formula; space group; system; experiment; method; remark; result
TaMoS3Te; Pm; neutral Ta vacancy (4-fold site), 24-atom cell; -; TASK; -; electronic density of states near the Fermi level (within about 0.4 eV) 0.204 states/eV per atom
Ti2MgC; No. 194; (11-20) surface, 7.7 Å film; -; PBEsol; -; surface energy σ 2.21 J/m^2
stannite-type ZnCu2GeTe4; -; substitutional Sn on the Ge site, 1 in 4; -; LDA; -; calculated ε(lowest unoccupied) − ε(highest occupied) 0.000 eV
Cu3AsSe4; No. 215; substitutional P on the Se site, 1 in 16; -; LDA; -; electronic density of states near the Fermi level (within about 0.4 eV) 0.490 states/eV per atom
InZn2Rh8Sc4Ge; No. 12; -; -; SG4; -; calculated bandgap energy 0.00 eV
La3SbO3; No. 2; substitutional Si on the Sb site, 1 in 4; -; LDA; doubtful: it includes the strain energy of another functional's geometry; substitutional energy 1.84 eV
HfTe; P4/nmm; sheet, 2 layers; -; HSE06+D3(BJ); -; electronic density of states near the Fermi level (within about 0.2 eV) 0.581 states/eV per atom
Heusler InNi2Zr; -; substitutional Hf on the Zr site, 1 in 8; -; PBEsol; -; electronic density of states near the Fermi level (within about 0.4 eV) 0.724 states/eV per atom
Cd3Se2Te; No. 43; -; -; HSE06; -; "unit cell dimension a 8.888 Å; unit-cell parameter b 26.66 Å; c 12.55 Å; volumetric mass density 5.563 g/cc; average nearest-neighbor distance 2.690 Å; minimum interatomic distance 2.657 Å"
TaIrNiZn; I-4m2; (100) surface, 5.8 Å film; -; MVS; -; electron work function 4.62 eV
B2 IrAl; Pm-3m; Mg substituting for Al, 1 in 16; -; LAK; -; electronic density of states near the Fermi level (within about 0.4 eV) 0.172 states/eV per atom
L21 SnRu2Mn; -; (110) surface, 8.7 Å film; -; PBEsol; not the ground state; surface energy σ 2.07 J/m^2
AlV2ScO6; No. 146; neutral interstitial H atom, 40-atom cell; -; r²SCAN; -; displacement d_max of the most displaced host atom 0.203 Å
NbMo2SSe5; Cm; sheet, 1 layer; -; r²SCAN+rVV10; -; electronic density of states near the Fermi level (within about 0.2 eV) 0.374 states/eV per atom
Zr2Hf3SSe9; No. 8; 2D slab, 2 layers; -; rVV10; -; ionisation energy 5.72 eV
Mn4MoV5; No. 123; (110) surface, 8.1 Å film; -; HSE06; -; electron work function 4.89 eV
IrScBaO6; No. 149; -; -; HSE06; -; "electronic density of states near the Fermi level (within about 0.2 eV) 0.303 states/eV per atom; spin polarisation near the Fermi level 100 %; maximum local spin moment 0.991 μ_B"
AlGa2ScN4; No. 40; -; -; r²SCAN; doubtful; hole effective mass mh* harmonically averaged over directions 2.978 m_0
Rh4MgSr; No. 216; -; -; LDA; -; incompressibility 160 GPa
GaAl5Sb6; Pmm2; -; -; HSE06; -; "calculated largest energy gap near the Fermi level 1.550 eV; calculated ε(lowest unoccupied) − ε(highest occupied) 1.550 eV"
Hf4CuSi; P4/mcc; neutral Si vacancy, 24-atom cell, from the pure elements; -; MACE-MPA-0 (machine-learned potential); -; energy of formation 3.23 eV
Pt2Zr2Sr; No. 139; neutral missing Pt atom, 25-atom cell, from the pure elements; -; PBEsol; -; energy of formation 4.55 eV
alpha-germanium nitride; -; substitutional Zn on the Ge site (site 1 of 2), 1 in 12; -; PBEsol; -; "total magnetic moment per cell 1.987 μ_B; maximum local spin moment 0.382 μ_B"
Ga2Ru2YB; No. 123; neutral missing Ga atom, 24-atom cell, from the pure elements; -; HSE06; doubtful: it includes the strain energy of another functional's geometry; energy of formation 2.89 eV
RhKCs2F6; No. 225; (110) surface, 12.7 Å film; -; SevenNet-l3i5 (machine-learned potential); -; surface energy σ 0.29 J/m^2
alpha-ruthenium tetraphosphide; No. 14; -; RuP4 (P-1): volume 15.44 Å³/atom (diffraction); HSE06; -; volume per atom 15.3 Å³/atom
WV2TiN2; No. 44; (100) surface, 7.9 Å film; -; r²SCAN+SOC; -; surface energy σ 2.15 J/m^2
terbium dodecaboride (TbB12); No. 225; (001) surface, 7.4 Å film; TbB12 (phase not stated): work function 4.5 eV (compact sample, effective value at 1900 K, thermionic emission); PBEsol; -; electron work function 5.17 eV
HfGeSi2O8; No. 71; neutral missing O atom (next to 1 Ge, 1 Hf and 1 Si), 36-atom cell, from the pure elements; -; PBEsol; -; energy of formation 4.26 eV
Cu2Pd10Re3Ti; No. 47; -; -; PBEsol; -; volume per atom 14.2 Å³/atom
InPt2Ba5; No. 69; neutral missing In atom, 32-atom cell; -; r²SCAN; -; "average outward movement of the atoms coordinating the defect site 0.067 Å; displacement d_max of the most displaced host atom 0.179 Å"
BiAg4Sb; No. 216; neutral interstitial N atom, 24-atom cell, from the pure elements; -; HSE06; doubtful: it includes the strain energy of another functional's geometry; energy of formation 2.62 eV